Computed values

* CoCuAl (P3m1), on the lattice of CoAgAl: DFT-PBEsol density of states within about 0.2 eV of the Fermi level 0.944 states/eV per atom, mean Fermi velocity 2.385 10⁵ m/s, spin polarisation near the Fermi level -54.39 %, largest spin moment on one atom 1.322 μB
* CsCl-type LiAg (Pm-3m): r2SCAN+rVV10 density of states within about 0.2 eV of the Fermi level 0.273 states/eV per atom
* hexagonal MoAsF (P-6m2): MS2 density of states within about 0.2 eV of the Fermi level 0.606 states/eV per atom, largest spin moment on one atom 0.000 μB
* monoclinic AgIn (C2/m), +3% (001) biaxial strain: DFT-r2SCAN density of states within about 0.2 eV of the Fermi level 0.322 states/eV per atom, mean Fermi velocity 12.17 10⁵ m/s, mean in-plane stress, positive in tension 2.131 GPa
* rock-salt CrN (Fm-3m): revTPSS (remark: not the ground state) density of states within about 0.2 eV of the Fermi level 0.876 states/eV per atom, mean Fermi velocity 2.264 10⁵ m/s, spin polarisation near the Fermi level 75.29 %, largest spin moment on one atom 2.564 μB; vs lab value: ordered moment = 2.4 μB (for Cr, in the orthorhombic phase below the Néel point, by neutron diffraction)
* monoclinic Ta2TiVB4 (P2/m), using the Ta2TiVC4 cell parameters: DFT-PBEsol density of states within about 0.2 eV of the Fermi level 0.251 states/eV per atom
* orthorhombic Nb2CN (Pmmn), -2% [001] uniaxial strain: PW91 density of states within about 0.2 eV of the Fermi level 0.413 states/eV per atom
* monoclinic Fe4CoNi (Pm): DFT-r2SCAN density of states within about 0.2 eV of the Fermi level 0.597 states/eV per atom, spin polarisation near the Fermi level -57.55 %, largest spin moment on one atom 2.773 μB